First-principles data

We ran LDA on InB3N2As2 [P3m1] (on the lattice of GaB3N2As2) and found that its density of states within about 0.2 eV of the Fermi level is 0.182 states/eV per atom.

We ran LDA on hexagonal VSSe [P-6m2] (-2% biaxial strain in the (0001) plane) and found that its density of states within about 0.2 eV of the Fermi level is 0.953 states/eV per atom, its spin polarisation near the Fermi level is -5.30 % and its largest spin moment on one atom is 0.271 μB.

We ran rSCAN on monoclinic Fe3NiSb4 [P2/m] and found that its density of states within about 0.2 eV of the Fermi level is 0.780 states/eV per atom, its spin polarisation near the Fermi level is -46.95 % and its largest spin moment on one atom is 2.125 μB.

When orthorhombic NbTi3Si2Ge2 [Pmmm] (+1.5% uniaxial strain along [001]) is calculated with LDA, the density of states within about 0.2 eV of the Fermi level is 0.625 states/eV per atom, the energy relative to the unstrained cell is 1.430 meV/atom and the uniaxial stress, positive in tension is 1.893 GPa.

We ran PBEsol on CsCl-type BeNi and found that its density of states within about 0.2 eV of the Fermi level is 0.478 states/eV per atom and its mean Fermi velocity is 4.577 10⁵ m/s.

When hexagonal WPBr [P-6m2] is calculated with r²SCAN, the density of states within about 0.2 eV of the Fermi level is 0.841 states/eV per atom.

When Ta3SiC4 [P-43m] (+3% uniaxial strain along [001]) is calculated with PBE, the density of states within about 0.2 eV of the Fermi level is 0.575 states/eV per atom, the energy relative to the unstrained cell is 5.649 meV/atom and the uniaxial stress, positive in tension is 4.905 GPa.

When hexagonal Mn2NAs [P-6m2] is calculated with PBEsol, the density of states within about 0.2 eV of the Fermi level is 0.797 states/eV per atom, the mean Fermi velocity is 2.315 10⁵ m/s, the spin polarisation near the Fermi level is -5.01 % and the largest spin moment on one atom is 1.036 μB.

When NiGaAs [F-43m] is calculated with PBE, the density of states within about 0.2 eV of the Fermi level is 0.316 states/eV per atom, the mean Fermi velocity is 6.986 10⁵ m/s, the shear modulus (Hill average) is 30.53 GPa, the Young's modulus (Hill average) is 83.54 GPa, the elastic constant C11 is 140.4 GPa and the elastic constant C12 is 88.24 GPa.

We ran LDA on Ti6GaBSb [P-6] (+0.5% uniaxial strain along [0001]) and found that its density of states within about 0.2 eV of the Fermi level is 0.702 states/eV per atom.

When cubic GeCo [Pm-3m] is calculated with PBE, the density of states within about 0.2 eV of the Fermi level is 0.597 states/eV per atom, the mean Fermi velocity is 3.850 10⁵ m/s, the spin polarisation near the Fermi level is -33.13 % and the largest spin moment on one atom is 0.851 μB.

When tetragonal V2O2Se [I41md] is calculated with PBEsol, the density of states within about 0.2 eV of the Fermi level is 0.831 states/eV per atom, the spin polarisation near the Fermi level is 28.49 % and the largest spin moment on one atom is 1.134 μB.

When orthorhombic Sr3Fe2O5 [Immm] (+1% biaxial strain in the (001) plane) is calculated with r²SCAN, the density of states within about 0.2 eV of the Fermi level is 0.237 states/eV per atom, the spin polarisation near the Fermi level is -41.80 % and the largest spin moment on one atom is 2.908 μB. In the lab, unstrained Sr3Fe2O5 (Immm) shows an ordered moment of 2.76 μB (for Fe, 1.4 K, neutron powder diffraction).

We ran WC on tetragonal Pb2ZrRuO6 [P4/mmm] and found that its density of states within about 0.2 eV of the Fermi level is 0.357 states/eV per atom, its spin polarisation near the Fermi level is -21.79 % and its largest spin moment on one atom is 1.039 μB.

When tetragonal FePtNi6 [P4/mmm] (+3.38% shear strain between [100] and [001]) is calculated with PBE, the density of states within about 0.2 eV of the Fermi level is 1.181 states/eV per atom, the spin polarisation near the Fermi level is -65.18 % and the largest spin moment on one atom is 2.898 μB.

When Cd3CTe [Pmmm] (at 1 GPa) is calculated with PBEsol+SOC, the density of states within about 0.2 eV of the Fermi level is 0.238 states/eV per atom.

We ran PBE on monoclinic TiPtPd2Si4 [Pm] (+2.25% shear strain between [010] and [001]) and found that its density of states within about 0.2 eV of the Fermi level is 0.544 states/eV per atom, its energy relative to the unstrained cell is 1.450 meV/atom and its shear stress is 1.433 GPa.

When tetragonal Ag2TlSe2 [I4/mmm] is calculated with vdW-DF-cx, the density of states within about 0.2 eV of the Fermi level is 0.721 states/eV per atom.

When orthorhombic CaFeOS [Pmmm] is calculated with PBE, the density of states within about 0.2 eV of the Fermi level is 0.493 states/eV per atom, the mean Fermi velocity is 3.307 10⁵ m/s, the spin polarisation near the Fermi level is -71.19 % and the largest spin moment on one atom is 2.896 μB.

When tetragonal CoCuAl2 [P4/mmm] (at 8 GPa) is calculated with PBE, the density of states within about 0.2 eV of the Fermi level is 0.384 states/eV per atom, the spin polarisation near the Fermi level is 2.45 % and the largest spin moment on one atom is 0.453 μB.

We ran LDA (VWN) on orthorhombic MoFe2B4 [Immm] (-1.5% uniaxial strain along [001]) and found that its density of states within about 0.2 eV of the Fermi level is 0.553 states/eV per atom, its spin polarisation near the Fermi level is -54.50 % and its largest spin moment on one atom is 0.634 μB.

We ran PBE on hexagonal HfMoN2 [P-6m2] and found that its density of states within about 0.2 eV of the Fermi level is 0.275 states/eV per atom and its mean Fermi velocity is 2.461 10⁵ m/s.

When a two-dimensional crystal of HfZrTiSe6 (-1.2% biaxial strain in its plane) is calculated with PBEsol (remark: doubtful), the density of states within about 0.2 eV of the Fermi level is 0.166 states/eV per atom.

When tetragonal W2AuAl5 [P4/mmm] is calculated with optB88-vdW (remark: doubtful), the density of states within about 0.2 eV of the Fermi level is 0.194 states/eV per atom.